Crystal & Symmetry & System & Theory & Remark & Calculated bandgap [eV] & experimental value \\
\hline
In3Ga2AlP6 & C2 & (100) surface, 12.0 Å film & PBEsol & - & 1.20 & - \\
CdI2-type HfSe2 & - & 2D form, 1 layer & PBE0@PBE & - & 1.99 & HfSe2 (P-3m1): band gap 1.13 eV (n-type) \\
Li2Ag2Sn2SbAs3 & Fmm2 & - & PBE & - & 0.00 & - \\
Sr2FeH6 & Fm-3m & (111) surface, 17.2 Å film & PBEsol & doubtful & 1.17 & - \\
SnZrS4 & #10 & - & HSE06 & - & 0.48 & - \\
fcc Mg & - & (311) facet, 8.1 Å film & PBEsol+D3(BJ) & - & 0.00 & bulk Mg (phase not stated): band gap 0 eV (a metal, no gap) \\
InGaS3 & R3c & (11-20) surface, 12.9 Å film & PBE & - & 1.41 & bulk InGaS3 (P61): band gap 2.73 eV (imaging spectroscopic ellipsometry) \\
Sc4YN5 & #87 & (001) facet, 4.6 Å film & LDA & - & 0.46 & - \\